First-principles data

Task: estimate the PBEsol result for a (0001) film of Pt2Ni (about 13 Å thick ({111} on the underlying cubic axes), with Ir for the outermost Pt) (remark: doubtful).
Answer: magnetic moment 0.47 μB/atom

Q: What does PBE give for rhombohedral tin germanide SnGe3 (11-20) in #160 (d_slab = 4.2 Å, hydrogen termination)?
A: The electron affinity is 3.25 eV.

Q: What does PBE give for the (11-20) surface of wurtzite CdTe in P63mc (11.6 Å film)?
A: The ionization potential is 5.37 eV.
When CdTe (F-43m) is measured, the ionisation energy is 5.8 eV.

Q: What does HSE06 give for a nanosheet of tetragonal tungsten chromium oxide WCrO6 in #85 (thickness of 2 layers) (remark: doubtful)?
A: The calculated band gap is 0.79 eV.

Task: estimate the HSE06@PBE result for orthorhombic magnesium zinc oxide MgZnO2 in #26.
Answer: calculated band gap 3.73 eV
Experiment gives Mg0.5Zn0.5O (alloy) a band gap of 4.5 eV (film).

Q: What does PBE0@PBE give for a nanosheet of brucite MgH2O2 in #164 (thickness of 2 layers)?
A: The calculated smallest direct gap is 5.686 eV.

Task: estimate the rVV10 result for a neutral Mo vacancy in triclinic molybdenum tungsten telluride MoWTe4 in #2 (24-atom host supercell).
Answer: calculated gap between filled and empty levels 0.083 eV

Q: What does LDA give for orthorhombic gallium aluminum arsenide GaAl2As3 (001) in #71 (t_film = 5.6 Å)?
A: The calculated band gap is 0.00 eV.

Task: estimate the PBE0@PBE result for K-site Cs in cubic potassium bismuth fluoride KBiF6 in #206 (1/4 substitution).
Answer: calculated gap between filled and empty levels 5.800 eV

Task: estimate the MACE-MPA-0 (machine-learned potential) result for monoclinic IrRh5 intermetallic in #12.
Answer: formation energy -0.01 eV/atom

Q: What does PBEsol give for trigonal Ni2In3 intermetallic in #164?
A: The volume is 17.3 Å³/atom.
As measured, Ni2In3 (P-3m1) has a volume of 17.65 Å³/atom (diffraction).

Q: What does PBE give for rhombohedral tin germanide SnGe (0001) in #166 (d_slab = 7.2 Å, hydrogen termination)?
A: The ionization potential is 4.65 eV.

Q: What does r2SCAN+D3(BJ) give for monoclinic BaSeS3 (001) in #11 (t_film = 20.4 Å)?
A: The electron affinity is 3.86 eV.

Q: What does PBEsol give for InScGaN3 in Cm?
A: The mean distance from Ga to its 4 nearest neighbours is 1.994 Å and the mean distance from Sc to its 4 nearest neighbours is 2.091 Å.

Q: What does PBEsol give for GaSb in P3m1?
A: The lattice constant a is 4.307 Å and the lattice constant c is 7.100 Å.

Task: estimate the PBEsol result for orthorhombic nickel silicide NiSi in #59.
Answer: density of states within about 0.4 eV of the Fermi level 0.283 states/eV per atom

Task: estimate the LDA result for orthorhombic tantalum oxide Ta2O5 (010) in #65 (t_film = 19.4 Å).
Answer: surface energy 0.91 J/m2

Task: estimate the PBEsol result for Ga-site Mn in wurtzite GaN in #186 (1/18 substitution).
Answer: largest spin moment on one atom 3.049 μB

Task: estimate the PBEsol result for tetragonal ZrCuSiAs (100) in #129 (t_film = 9.1 Å).
Answer: surface energy 1.83 J/m2

Q: What does PBE give for B1 ZrN (110) (t_film = 19.3 Å)?
A: The work function is 2.70 eV.
As measured, ZrN (Fm-3m) has a work function of 3.9 eV.

Task: estimate the PBE result for a (110)-oriented surface of tetragonal CoCu2Ti intermetallic in #99 (t_film = 6.4 Å) (remark: doubtful).
Answer: density of states within about 0.2 eV of the Fermi level 0.479 states/eV per atom

Task: estimate the LDA result for hexagonal magnesium scandium platinum silicide MgScPtSi (10-10) in #186 (t_film = 7.5 Å).
Answer: work function 2.94 eV

Q: What does PBE give for the (110) surface of BeZnO2 in I-42d (6.1 Å film)?
A: The surface energy is 1.02 J/m2.

Q: What does PBEsol give for Hf-site Zr (next to 6 C) in rhombohedral Hf2CN in #166 (biaxially strained by -0.5% in the (0001) plane ({111} in cubic notation), 6.25% replaced by zirconium)?
A: The density of states within about 0.4 eV of the Fermi level is 0.235 states/eV per atom.